formula & symmetry & functional & volume [Å³/atom] & experiment \\
\hline
C4Cd3N8Tl2 & C2/m & r²SCAN & 15.9 & - \\
CsMnWBr6 & Pmma & r2SCAN+U+rVV10 & 34.8 & - \\
HRbSe & P4/nmm & r²SCAN & 26.6 & - \\
hexagonal Laves phase GdOs2 & - & GGA-PBE & 18.3 & volume 18.05 Å³/atom (diffraction) \\
AgBiLaSb & P4/nmm & r²SCAN & 27.7 & - \\
Lu2TeO6 & P212121 & r²SCAN & 13.1 & - \\
Li5CuO3 & C2/m & r²SCAN & 8.8 & - \\
I3NbTe & P2/c & r2SCAN+D3 & 35.9 & - \\
Hf2InNbO8 & P1 & r2SCANh & 11.4 & - \\
BEuPd3 & Pm-3m & r²SCAN & 16.3 & volume 14.78 Å³/atom (diffraction) \\
AlO6TaTi & P2 & r²SCAN & 10.1 & - \\
Ga5Li2Mn5 & P-3m1 & r²SCAN & 14.4 & - \\
LiMn2O4 & P-3m1 & r2SCAN+U & 9.7 & LiMn2O4 (Fd-3m): volume 9.92 Å³/atom (diffraction) \\
SrGe2 & Cmcm & r²SCAN & 26.1 & SrGe2 (P-3m1): volume 25.11 Å³/atom (diffraction) \\
SiTaV & P-62m & r²SCAN & 14.7 & - \\
GaISe & Pca21 & r2SCAN+D4 & 32.6 & - \\